Calculated properties

Crystal  Space group  Case  Functional  Remark  Result  expt.
gadolinium sesquioxide  P-3m1  on the lattice of La2O3  LDA+U  -  calculated energy gap 3.44 eV  unstrained Gd2O3 (Ia-3): band gap = 5.6 eV
GeN2Sn  Ima2  -0.5% biaxial strain in the (001) plane  PBE0@PBE  -  calculated energy gap 1.91 eV  -
B2NP  P-4m2  -  DFT-PBEsol  -  VRH shear modulus G 214.5 GPa; modulus of elasticity (Hill average) 492.0 GPa; elastic constant C11 516.3 GPa; elastic constant C12 39.99 GPa; elastic constant C13 118.7 GPa  -
aluminum gallium antimonide AlGaSb2  P3m1  -  DFT (LDA)  -  lowest Γ-point phonon frequency excluding acoustic modes (imaginary reported as negative) 41.74 cm^-1  -
Na2Si2O5  P4/mmm  +1% biaxial strain in the (100) plane  DFT-r2SCAN  -  strain energy -1.110 meV atom⁻¹; average in-plane normal stress (+ tensile, − compressive) -2.122 GPa  -
zincblende aluminum monophosphide  F-43m  -  DFT-PBE  -  atomic volume 20.9 Å^3/atom  -
FeB-type TiSi  Pnma  +3% biaxial strain in the (100) plane, other dimensions held  DFT-PBEsol  -  average nearest-neighbor distance ⟨d_NN⟩ 2.527 angstrom; shortest Si–neighbor distance in the first coordination shell 2.448 angstrom; d_max from Si to its first coordination shell 2.773 angstrom  -
O3RuSb  P4mm  -  DFT-PBEsol  -  calculated energy gap 0.00 eV  -
copper cobalt tin selenide  Fmm2  +1.5% uniaxial strain along [001]  DFT-PBEsol  -  magnetization M 0.00 μB/atom  -
zinc pyroarsenate  C2/m  at 3 GPa  DFT-PBEsol  -  calculated energy gap 1.82 eV  -
niobium indium carbide MAX phase  P63/mmc  -  LAK  -  atomic volume 16.4 Å^3/atom  -
WTiSi2  Pmm2  +1% biaxial strain in the (001) plane  DFT-PBEsol  -  near-Fermi-level density of states (DOS, window half-width ≈ 0.2 eV) 0.396 states/eV per atom; Fermi-surface average of v_F 6.048 10⁵ m/s; strain energy 2.837 meV atom⁻¹; average in-plane normal stress (+ tensile, − compressive) 3.302 GPa  -
β-indium sesquiselenide  R-3m  -  DFT-PBE  -  near-Fermi-level density of states (DOS, window half-width ≈ 0.2 eV) 0.060 states/eV per atom  -
Ge7Se8Sn  Cm  +0.8% biaxial strain in the (001) plane  r2SCAN+rVV10  -  strain energy 0.904 meV atom⁻¹; average in-plane normal stress (+ tensile, − compressive) 0.724 GPa  -
lead bismuth tin oxide PbBi2SnO6  R3  +1% biaxial strain in the (10-10) plane  DFT (LDA)  -  c-axis length 14.81 angstrom; theoretical density 9.182 g/cm³; average nearest-neighbor distance ⟨d_NN⟩ 2.161 angstrom; shortest Sn–neighbor distance in the first coordination shell 2.057 angstrom; d_max from Sn to its first coordination shell 2.136 angstrom; strain along the (10-10) plane normal -1.288 %  -
Ge3Si5  Pmm2  +3% biaxial strain in the (001) plane  Tersoff (force field)  without LO-TO splitting  highest Γ-point phonon frequency 498 cm^-1  -
α-trilithium nitride  -  -0.5% biaxial strain in the (0001) plane  DFT-PBEsol  -  lowest Γ-point phonon frequency excluding acoustic modes (imaginary reported as negative) -104.8 cm^-1  -
NiAs-type molybdenum mononitride  -  +2.25% uniaxial strain along [0001], other dimensions held  DFT-PBEsol  doubtful  strain energy 11.59 meV atom⁻¹  -
CoNi3 intermetallic  I4/mmm  -  WC  -  near-Fermi-level density of states (DOS, window half-width ≈ 0.2 eV) 1.284 states/eV per atom; Fermi-surface average of v_F 2.595 10⁵ m/s; spin polarization near E_F -75.05 %; largest single-site spin moment (m_max) 1.675 Bohr magnetons  CoNi3 (alloy, Fm-3m): ordered moment = 1.9 μB (for Co, neutron diffuse scattering)
GeO4Sn  Pmmm  -  DFT-PBE  -  formation energy from the elements -1.55 eV atom⁻¹  -
B3GaN2Sb2  Pmm2  on the lattice of GaB3N2As2  rVV10  -  average nearest-neighbor distance ⟨d_NN⟩ 1.628 angstrom; average first-shell bond length around the Sb site 2.054 angstrom  -
Cu3Au-type InMg3  -  -  DFT-PBE  -  near-Fermi-level density of states (DOS, window half-width ≈ 0.2 eV) 0.401 states/eV per atom; Fermi-surface average of v_F 10.58 10⁵ m/s  -
GeSiO4  I41md  +1% uniaxial strain along [110]  rigid-ion Morse (force field)  -  strain energy 0.936 meV atom⁻¹; longitudinal stress in uniaxial tension (+) or compression (−) 3.310 GPa  -
CdCl2-type nickelous iodide  -  -  DFT (LDA)  -  largest single-site spin moment (m_max) 0.999 Bohr magnetons  ordered moment = 1.6 μB (for Ni, 4.2 K, neutron diffraction)